Simulation summary

formula	symmetry	system	experiment	theory	remark	result
As2BaMg2O8	R-3, No. 148	tin incorporated on the arsenic sublattice, substitution level 1/8	-	r2SCAN+D3(BJ)-ATM	-	calculated largest eigenvalue gap in the neighborhood of the Fermi level 4.025 eV; calculated energy gap between occupied and unoccupied states 0.000 eV
Cl3CoTl	P63/mmc, No. 194	neutral thallium on the cobalt site, 30 atoms/cell	-	DFT (r2SCAN)	-	calculated largest eigenvalue gap in the neighborhood of the Fermi level 0.374 eV; calculated energy gap between occupied and unoccupied states 0.142 eV
Cr2O8RbSc	C2/m, No. 12	neutral scandium on the chromium site, 36 atoms/cell	-	DD-RSH-CAM	-	calculated largest eigenvalue gap in the neighborhood of the Fermi level 5.395 eV; calculated energy gap between occupied and unoccupied states 5.395 eV; total spin magnetic moment of the cell 1 μ_B; maximum atom-resolved spin moment 0.397 μ_B
Al3GaIn4N8	Pm, No. 6	-	-	hybrid DFT (HSE06)	-	calculated largest eigenvalue gap in the neighborhood of the Fermi level 2.070 eV; calculated energy gap between occupied and unoccupied states 2.070 eV
IK2LaO6	Fm-3m, No. 225	neutral vacant iodine site, 40 atoms/cell	-	N12	doubtful: the moment doesn't fit the electron count, so bands are partly filled on this k-mesh	calculated largest eigenvalue gap in the neighborhood of the Fermi level 1.885 eV; calculated energy gap between occupied and unoccupied states 0.000 eV
ordered AlP0.25As0.75	I-42m, No. 121	neutral aluminum on the arsenic site (site 2 of 2), 64 atoms/cell	-	hybrid DFT (HSE06)	doubtful	calculated largest eigenvalue gap in the neighborhood of the Fermi level 0.376 eV; calculated energy gap between occupied and unoccupied states 0.376 eV
wurtzite CdS	P63mc	Ge substituting for S, 1 in 24	undoped CdS (hexagonal, P63mc): band gap = 2.42 eV	hybrid DFT (HSE06)	-	calculated largest eigenvalue gap in the neighborhood of the Fermi level 1.065 eV; calculated energy gap between occupied and unoccupied states 1.065 eV; total spin magnetic moment of the cell 2 μ_B; maximum atom-resolved spin moment 0.537 μ_B
NaLiBe2As2	P-3m1	-	-	DFT (PBEsol)	-	calculated largest eigenvalue gap in the neighborhood of the Fermi level 1.307 eV; calculated energy gap between occupied and unoccupied states 1.307 eV
ordered Sc0.5In0.5N	C2/c, No. 15	-	-	hybrid DFT (HSE06)	-	calculated largest eigenvalue gap in the neighborhood of the Fermi level 2.796 eV; calculated energy gap between occupied and unoccupied states 2.796 eV
Al4As3Ga2P3	Pm, No. 6	neutral gallium on the aluminum site (site 1 of 4), 24 atoms/cell	-	HSE06@PBE	-	calculated largest eigenvalue gap in the neighborhood of the Fermi level 1.981 eV; calculated energy gap between occupied and unoccupied states 1.981 eV
Zr3Si3N8	R3	-	-	DFT-LDA	-	calculated largest eigenvalue gap in the neighborhood of the Fermi level 2.343 eV; calculated energy gap between occupied and unoccupied states 2.343 eV
scheelite-type BaMoO4	I41/a	Au substituting for Mo, 1 in 4	undoped BaMoO4 (I41/a): band gap = 4.43 eV (Urbach fit of absorption edge)	GW (G₀W₀@r2SCAN)	-	calculated largest eigenvalue gap in the neighborhood of the Fermi level 1.978 eV; calculated energy gap between occupied and unoccupied states 1.471 eV
Bi2NaO6Sc	R3, No. 146	tellurium incorporated on the bismuth sublattice (site 1 of 2), substitution level 1/8	-	hybrid DFT (HSE06)	-	calculated largest eigenvalue gap in the neighborhood of the Fermi level 1.433 eV; calculated energy gap between occupied and unoccupied states 0.000 eV
AgAlS2	P3m1, No. 156	sodium incorporated on the silver sublattice, doped with 11.1% sodium	undoped AgAlS2 (I-42d): band gap = 3.13 eV (single crystal, room-temperature gap)	GW (G₀W₀@r2SCAN)	-	calculated largest eigenvalue gap in the neighborhood of the Fermi level 3.005 eV; calculated energy gap between occupied and unoccupied states 3.005 eV
NiIn2GeO6	R3	Al substituting for Ge, 1 in 4	-	HISS	-	calculated largest eigenvalue gap in the neighborhood of the Fermi level 3.640 eV; calculated energy gap between occupied and unoccupied states 0.000 eV; total spin magnetic moment of the cell 7 μ_B; maximum atom-resolved spin moment 1.770 μ_B
H6IrNaPb	F-43m, No. 216	-	-	hybrid DFT (HSE06)	-	calculated largest eigenvalue gap in the neighborhood of the Fermi level 2.954 eV; calculated energy gap between occupied and unoccupied states 2.954 eV
VCdI4	-	sheet	-	HSEsol	-	calculated largest eigenvalue gap in the neighborhood of the Fermi level 2.305 eV; calculated energy gap between occupied and unoccupied states 2.305 eV; maximum atom-resolved spin moment 2.823 μ_B
ordered Sn0.125Ge0.125Si0.75	Amm2, No. 38	-	-	hybrid DFT (HSE06)	-	calculated largest eigenvalue gap in the neighborhood of the Fermi level 0.575 eV; calculated energy gap between occupied and unoccupied states 0.575 eV
RbLiWO4	I-4	neutral Li vacancy, 28-atom cell	-	DFT (r2SCAN)	-	calculated largest eigenvalue gap in the neighborhood of the Fermi level 5.492 eV; calculated energy gap between occupied and unoccupied states 0.020 eV
cubic antiperovskite BiNSr3	-	arsenic incorporated on the nitrogen sublattice, substitution level 1/7	undoped BiNSr3 (Pm-3m): band gap = 0.89 eV (powder, diffuse reflectance)	evGW0@r2SCAN	-	calculated largest eigenvalue gap in the neighborhood of the Fermi level 0.513 eV; calculated energy gap between occupied and unoccupied states 0.513 eV
La2NiO6Pt	C2/m, No. 12	iron incorporated on the nickel sublattice, substitution level 1/4	-	DD-RSH-CAM	not the ground state	calculated largest eigenvalue gap in the neighborhood of the Fermi level 2.685 eV; calculated energy gap between occupied and unoccupied states 0.000 eV; total spin magnetic moment of the cell 10 μ_B; maximum atom-resolved spin moment 4.133 μ_B
ordered PbS0.75Se0.25	Pmmm, No. 47	-	-	v2-sregTM	-	calculated largest eigenvalue gap in the neighborhood of the Fermi level 0.572 eV; calculated energy gap between occupied and unoccupied states 0.572 eV
Rb2AgCuBr4Cl2	I4/mmm	neutral H interstitial, 40-atom cell	-	hybrid DFT (HSE06)	-	calculated largest eigenvalue gap in the neighborhood of the Fermi level 2.792 eV; calculated energy gap between occupied and unoccupied states 0.000 eV
In8Se7S	P3m1	neutral Se vacancy (site 7 of 7), 48-atom cell	-	r2SCAN+D3(BJ)	-	calculated largest eigenvalue gap in the neighborhood of the Fermi level 0.688 eV; calculated energy gap between occupied and unoccupied states 0.688 eV